rev-vdW-DF2 run on AlNbTe₄ (space group I222) finished: lattice constant a = 5.911 Å, lattice constant b = 6.113 Å, lattice constant c = 11.54 Å, density = 5.021 g/cm³, mean distance to the nearest neighbour = 2.639 Å, shortest distance from Nb to its first shell of neighbours = 2.635 Å
MACE-MPA-0+D3(BJ) (machine-learned potential) run on Cs₂PbO₃ (space group Cmcm) finished: volume = 22.7 Å³ per atom
DFT (PBEsol) run on LiHTaNbO₆ (space group R3) finished: density = 6.584 g/cm³, mean distance to the nearest neighbour = 1.750 Å, lattice constant a = 4.841 Å, lattice constant c = 14.09 Å, mean distance from the H site to its 6 nearest neighbours = 2.164 Å
PBE0@PBE run on HfZrSi₂O₈ (space group I4̄m2) finished: computed smallest direct gap = 8.289 eV
DFT (PBEsol) run on ScHf₂TaO₈ (space group I4̄), +2% (001) biaxial strain finished: static permittivity = 76.6
DFT (PBE) run on Sr2N (space group R-3m), -0.5% uniaxial strain along [0001] finished: density of states within about 0.2 eV of the Fermi level = 0.330 states/eV per atom, mean Fermi velocity = 4.552 10⁵ m/s, energy relative to the unstrained cell = 0.100 meV/atom, uniaxial stress, positive in tension = -0.202 GPa
DFT (PBE) run on Sc₂InGaO₆ (space group R3), under biaxial strain of -2.25% in the (101̄0) plane, other dimensions fixed finished: mean distance to the nearest neighbour = 2.005 Å, shortest distance from Ga to its first shell of neighbours = 1.945 Å, longest distance from Ga to its first shell of neighbours = 2.099 Å
DFT (PBE) run on TiSi₃O₈ (space group C2/m) finished: volume = 8.7 Å³ per atom
PET-OMat-S (machine-learned potential) run on Mn₂OSe (space group R3̄m) finished: bulk modulus = 91 GPa
DFT (PBEsol) run on Ni₂In₃ (space group P3̄m1), pressure: 16 GPa finished: volume = 15.5 Å³ per atom [experiment: Ni2In3 (P-3m1) at ambient pressure: volume 17.65 Å³/atom (diffraction)]
DFT (PBE) run on SnBi (space group I-4m2), +3.6% biaxial strain in the (100) plane, other dimensions held finished: lowest optical phonon at the zone centre (negative if imaginary) = 36.25 cm⁻¹
hybrid DFT (HSE06) run on Pb₃SnTi₂O₉ (space group P4mm) finished: computed band gap = 2.94 eV
DFT (PBE) run on L10 NiFe, P4/mmm symmetry prior to optimization finished: net moment = 1.60 μB per atom [experiment: NiFe (alloy, Fm-3m): saturation moment per atom 1.64 μB (magnetic induction)]
SevenNet-l3i5 (machine-learned potential) run on Cu₂AuIn (space group F4̄3m), pressure: 8 GPa finished: volume = 15.1 Å³ per atom
DFT (PBE) run on CuGaAsCl (space group Cc), +1.5% uniaxial strain along [010], other dimensions held finished: mean distance to the nearest neighbour = 2.354 Å, shortest distance from Cl to its first shell of neighbours = 2.321 Å, longest distance from Cl to its first shell of neighbours = 2.619 Å
DFT (PBEsol) run on Zr₂VRu₃Si₃ (space group Amm2), +4.5% uniaxial deformation along [001] finished: longest distance from Si to its first shell of neighbours = 2.787 Å, mean transverse strain = -1.518 %